DFT results

Zn8SSe7 (space group P3m1), neutral Se vacancy (site 7 of 7), 48-atom cell by SOGGA11 => calculated widest DOS gap near the Fermi level EF 1.889 eV, calculated HOMO-LUMO gap 1.889 eV
GaAl3PAs3 (space group #156), neutral gallium-site vacancy, 32-atom cell by DFT-HSE06 (remark: doubtful: a hybrid seldom loses a moment, so this one has probably kept a false state from its start) => calculated widest DOS gap near the Fermi level EF 1.397 eV, calculated HOMO-LUMO gap 0.000 eV, total magnetization of the cell 0.000 μB, largest local spin magnetic moment μ_spin 0.000 μB
Mg3Ga2SnO8 (space group #8), neutral gallium-site vacancy (site 2 of 2), 28-atom cell by DFT-PBEsol => calculated widest DOS gap near the Fermi level EF 2.132 eV, calculated HOMO-LUMO gap 0.000 eV
In4P2AsSb (space group #82) by DFT-r2SCAN => calculated widest DOS gap near the Fermi level EF 0.410 eV, calculated HOMO-LUMO gap 0.410 eV
LuScB2O6 (space group #148), neutral oxygen-site vacancy, 40-atom cell by DFT-PBEsol => calculated widest DOS gap near the Fermi level EF 2.349 eV, calculated HOMO-LUMO gap 2.349 eV
Cu2HgSnS4 (space group #121), aluminum at the copper position, 25% Al by DFT-HSE06 => calculated widest DOS gap near the Fermi level EF 1.162 eV, calculated HOMO-LUMO gap 0.000 eV [lab value: undoped Cu2HgSnS4 (I-42m): optical gap = 0.9 eV (at an unstated temperature)]
Mg2TeO5 (space group #15), antimony at the magnesium position, 1 in 12 by DFT-HSE06 => calculated widest DOS gap near the Fermi level EF 1.488 eV, calculated HOMO-LUMO gap 1.459 eV, total magnetization of the cell 1 μB, largest local spin magnetic moment μ_spin 0.195 μB
CdSnSiO5 (space group #15), neutral silicon-site vacancy, 48-atom cell by TASK (remark: doubtful) => calculated widest DOS gap near the Fermi level EF 2.515 eV
In3PAsSb (space group #25), neutral antimony-on-arsenic antisite (site 1 of 2), 24-atom cell by DFT-HSE06 => calculated widest DOS gap near the Fermi level EF 0.426 eV, calculated HOMO-LUMO gap 0.426 eV
La3TaO7 (space group #2) by DFT-HSE06 => calculated widest DOS gap near the Fermi level EF 5.229 eV, calculated HOMO-LUMO gap 5.229 eV [lab value: La3TaO7 (orthorhombic weberite, Cmcm): band gap = 4.6 eV]
delafossite ScCuO2 (space group #166) by HISS => calculated widest DOS gap near the Fermi level EF 4.286 eV, calculated HOMO-LUMO gap 4.286 eV [lab value: optical gap = 3.88 eV (3-layer polytype, powder, UV-vis absorption spectra)]
CsRbAs3 (space group #69) by DFT-HSE06 => calculated widest DOS gap near the Fermi level EF 0.890 eV, calculated HOMO-LUMO gap 0.890 eV
Ge2Sb4STe7 (space group #6) by MGGAC => calculated widest DOS gap near the Fermi level EF 0.411 eV, calculated HOMO-LUMO gap 0.411 eV
NaIO3 (space group Pnma), neutral Na vacancy, 40-atom cell by r2SCAN+D3(BJ) => calculated widest DOS gap near the Fermi level EF 2.798 eV, calculated HOMO-LUMO gap 1.089 eV
4H-zinc sulfide (space group #186) by DFT-HSE06 => calculated widest DOS gap near the Fermi level EF 3.435 eV, calculated HOMO-LUMO gap 3.435 eV [lab value: band gap = 3.85 eV (4H)]
BaB2GeO6 (space group #148) by DFT-PBEsol => calculated widest DOS gap near the Fermi level EF 4.254 eV, calculated HOMO-LUMO gap 4.254 eV